DFT results

Crystal & Space group & System & Theory & Remark & Theoretical smallest direct gap [eV] & observed \\
\hline
cubic cadmium(II) sulfide & F-43m & uniaxial strain ε = -1.5% along [001] & PW91 & - & 0.936 & unstrained CdS (zincblende, F-43m): band gap = 2.53 eV (0 K, direct) \\
MgZnO2 & P3m1 & - & HSE03 & - & 3.060 & MgZnO2 (alloy, P63mc): band gap = 4.5 eV (film) \\
chalcopyrite copper gallium ditelluride & - & -0.8% (001) biaxial strain & PBE0 & - & 1.758 & unstrained CuGaTe2 (chalcopyrite, I-42d): band gap = 1.2 eV (300 K) \\
sodium iodide & Fm-3m & - & r2SCAN & - & 4.541 & band gap = 5.9 eV (300 K, Tl-activated scintillator) \\
zinc-blende cadmium(II) telluride & - & under uniaxial strain of +2.4% in the [110] direction, other dimensions fixed & revPBE & - & 0.662 & unstrained CdTe (F-43m): band gap = 1.45 eV (298 K) \\
Sr3HfSnO7 & I4mm & - & PBE & - & 3.515 & - \\
Ba3SrNb2O9 & P-3m1 & -2% uniaxial strain along [0001] & GLLB-SC & - & 5.596 & - \\
brannerite-type cadmium metavanadate & C2/m & +3% (010) biaxial strain & revPBE & - & 2.423 & - \\
Ge2BiSb3Te8 & Pm & -1% (001) biaxial strain & PBE0@PBE & doubtful: the step to a band edge, which was taken from another method's bands, may not hold here & 1.031 & - \\
ZrSi2O6 & C222 & - & r2SCAN & - & 5.766 & - \\
Mg2HfGeO6 & R3 & +2.25% (0001) biaxial strain & HSE06@PBE & - & 4.992 & - \\
NaLi3H4 & Pmmm & +1.5% biaxial strain parallel to (100), zero out-of-plane strain & PBEsol & - & 3.256 & - \\
CdHgBe2S4 & P3m1 & uniaxial strain ε = +0.75% along [0001] & PBE+rVV10L & - & 0.730 & - \\
W2S3Se & Pmm2 & +2% uniaxial strain along [001] & HSE06@PBE & - & 1.746 & - \\
silicon dioxide & Pna21 & - & GLLB-SC & - & 9.946 & SiO2 (P42/mnm): optical gap = 8.75 eV (single crystal, 290 K, optical absorption threshold) \\
B1 aluminium nitride & - & +3.6% [001]/[110] shear strain & PBE+D3(BJ) & - & 5.362 & AlN (F-43m): smallest direct gap = 5.93 eV (film, spectroscopic ellipsometry) \\